DFT results

Formula  Symmetry  Case  Functional  Remark  Result  experiment
3C-aluminum nitride  -  neutral interstitial hydrogen atom (H_{i}), 32-atom cell  hybrid DFT (HSE06)  -  calculated largest eigenvalue gap in the neighborhood of the Fermi level 4.291 eV; calculated energy gap between occupied and unoccupied states 0.000 eV  undoped AlN (zincblende, F-43m): band gap 5.34 eV
wurtzite ZnS  P63mc  (10-10) surface, 16.7 Å film  DFT (PBE)  -  surface energy per unit area 0.38 J/m^2  -
(100)-oriented PdTiSi2 surface  Pmn21, no. 31  7.8 Å film  DFT (PBE)  doubtful: it includes the strain energy of another functional's geometry  surface energy per unit area 1.09 J/m^2  -
MgF2  Pa-3  (001) surface, 7.4 Å film  DFT (PBEsol)  -  ionisation energy 8.16 eV  -
Sn4RuMg  I4/mcm, no. 140  neutral vacancy on the magnesium sublattice (V_{Mg}), 24-atom cell, from the pure elements  DFT (PBEsol)  -  defect formation energy 0.79 eV  -
(110)-oriented Hg2SeTe surface  Pmc21, no. 26  7.8 Å film  r2SCAN+rVV10  -  ionisation energy 5.26 eV  -
HfTiSi  Cmcm  (001) surface, 8.6 Å film  DFT (PBE)  -  average DOS within approximately ±0.2 eV of the Fermi level 1.255 states/eV per atom  -
NiCoFe2  Pmmm, no. 47  -  DFT-LDA  doubtful: it includes the strain energy of another functional's geometry  formation energy per atom 0.03 eV per atom  -
(010)-oriented LiNaSb2Se4 surface  Cm, no. 8  8.6 Å film  DFT-LDA  -  CBM depth below vacuum 4.70 eV  -
Sr3AsCl3  Pm-3m, no. 221  neutral vacancy on the chlorine sublattice (V_{Cl}), 28-atom cell  hybrid DFT (HSE06)  -  calculated largest eigenvalue gap in the neighborhood of the Fermi level 1.000 eV; calculated energy gap between occupied and unoccupied states 0.905 eV; total magnetization of the cell 1 μB; largest on-site spin moment 0.024 μB  -
(11-20)-oriented Nb2Ta2C3 surface  R3m, no. 160  4.7 Å film  DFT (PBE)  doubtful: it includes the strain energy of another functional's geometry  surface energy per unit area 3.20 J/m^2  -
cobalt  I4/mmm, no. 139  under +2.4% of biaxial strain in the (001) plane  DFT (PBE)  -  unit-cell parameter a 2.555 Å; length of lattice vector c 3.410 Å  Co (bct (tetragonally distorted bcc), I4/mmm): a = 2.87, c = 2.792 Å (pseudomorphic strained film on Fe(001), up to 15 A thick, quantitative LEED)
MoWTaS6  P3m1, no. 156  nitrogen-on-sulfur substitution (N_{S}) (site 4 of 6), 1 in 24  r2SCAN+D3(BJ)  -  average DOS within approximately ±0.4 eV of the Fermi level 0.258 states/eV per atom  -
(11-20)-oriented lithium calcium aluminum fluoride surface  P312, no. 149  10.0 Å film  PBE+D3  -  calculated Eg 6.30 eV  bulk LiCaAlF6 (P-31c): band gap 12.65 eV (single crystal, synchrotron VUV reflection and luminescence excitation spectra)
brucite H2MgO2  P-3m1  sheet, 1 layer  r2SCAN+rVV10  -  thickness between the outermost atoms 3.972 Å; unit-cell parameter a 3.128 Å  -
ZnK4P2  R-3m, no. 166  neutral vacancy on the phosphorus sublattice (V_{P}), under +1% of biaxial strain in the (0001) plane, 28-atom cell  DFT (PBE)  doubtful  calculated largest eigenvalue gap in the neighborhood of the Fermi level 1.173 eV  -